Li8La7Ge10 (Cmmm): theory against experiment

Volume
- calculated, DFT-r2SCAN: 21.67 Å³/atom
- lab: 21.44 Å³/atom (200 K, diffraction)